Simulation summary

- Mn8Sn [I4/mmm, no. 139], uniaxial [001] strain of +1%: r2SCAN V/N 11.6 Å^3/atom
- Ca2AgAuAs2 [Pmmn, no. 59]: r2SCAN V/N 22.4 Å^3/atom
- NbWIrCu [Pmm2, no. 25]: WC density of states within about 0.2 eV of the Fermi energy 0.626 states/eV per atom, average electron speed at the Fermi level 4.198 10⁵ m/s
- MnPt [Pmma, no. 51]: PBEsol density of states within about 0.4 eV of the Fermi energy 0.658 states/eV per atom, largest on-site spin moment 3.692 μB; vs experiment: MnPt (P4/mmm): ordered moment = 4.3 μB (for Mn, neutron diffraction)
- Co7Ni5 [Pmm2, no. 25], uniaxial [001] strain of +3%: HSE06 (remark: doubtful) energy relative to the unstrained structure -40.57 meV atom⁻¹, uniaxial stress (+ tensile, − compressive) 2.630 GPa
- C8H18N2Te4 [C2/m]: TASK (remark: doubtful) directionally averaged hole effective mass (harmonic mean) 2.010 m₀
- ilmenite NiTiO3 [R-3, no. 148], P = 12 GPa: PBEsol net spin moment 0.40 μB/atom; vs experiment: NiTiO3 (R-3) at ambient pressure: saturation moment per atom = 0.446 μB (in a saturating field, 1.5 K, pulsed-field magnetisation)
- NbSSe [R3m, no. 160]: r2SCAN+D3(BJ) density of states within about 0.2 eV of the Fermi energy 0.934 states/eV per atom
- Na2InBiI6 [R3, no. 146], -1% biaxial strain parallel to (0001): PBEsol V/N 40.1 Å^3/atom
- TiCr5Al2 [P-4m2, no. 115], keeping the TiCr5Ga2 lattice: HSE06 calculated band gap 0.00 eV
- Ga4In3N7 [R3m, no. 160]: PBEsol elastic stiffness constant C33 331.0 GPa, elastic stiffness constant C44 59.52 GPa, Poisson's ratio (Hill) 0.301, Vickers hardness (empirical model) 10.97 GPa, longitudinal wave velocity of the polycrystalline aggregate 6.249 km s⁻¹, polycrystalline transverse sound velocity 3.335 km s⁻¹
- CdI2-type HfSe2, uniaxial [1-100] strain of +1.5%: r2SCAN+D3(BJ) (remark: doubtful) electron effective mass m* 0.48 m₀
- Ta3SBr7 [Cm, no. 8], uniaxial [010] strain of -3%: rev-vdW-DF2 V/N 24.6 Å^3/atom
- Ga2Al2N3Sb [Cm]: r2SCAN formation energy -0.49 eV atom⁻¹
- V4Cd5O12 [C2/c, no. 15], keeping the V4Mn5O12 lattice: LDA density of states within about 0.4 eV of the Fermi energy 0.570 states/eV per atom, spin polarization near the Fermi level 81.35 %, largest on-site spin moment 1.592 μB
- ZnAl2Te4 [P-42m]: PBEsol V/N 29.8 Å^3/atom